crystal	symmetry	experiment	functional	result
rutile MnF2	P42/mnm	volume = 13.10 Å³/atom (diffraction)	PBE	volume 13 Å3/atom
GeP	C2/m	-	r2SCAN	computed band gap 0.5 eV
Bi4SnTe7	P-3m1	-	optB86b-vdW	volume 34 Å3/atom
MgGa2Te4	Pmn21	-	r2SCAN+rVV10	density 5.04 g/cm3; cohesive energy 3.11 eV atom⁻¹
Eu3In2P4	Pnnm	-	r2SCAN+rVV10	ΔH_f -1.1 eV atom⁻¹
CsBiO2	C2/c	-	HSE06	computed smallest direct band-gap energy E_g,dir 3.44 eV; density 6.13 g/cm3
Ag2HgSiPo4	I-4	-	r2SCAN+rVV10	volume 34 Å3/atom
SbICl8	Cm	SbICl8 (tetragonal): density = 3 g/cm³ (single crystal, X-ray density, single-crystal X-ray diffraction)	optB86b-vdW	density 2.83 g/cm3; formation energy ΔE_cp relative to the most competing phases 23 meV atom⁻¹
YAl3C3	P63/mmc	-	r2SCAN+D3	ΔH_f -0.4 eV atom⁻¹
AgIrF6	P42/mcm	-	r2SCAN	ΔH_f -1.6 eV atom⁻¹
Rb2Fe4O7	P-31m	-	r2SCAN+U fit to orders, Monte Carlo	Néel temperature from energy mapping 715 K
Rb2NiBr6	Fm-3m	-	r2SCAN+rVV10	net spin moment 0.2 μ_B/atom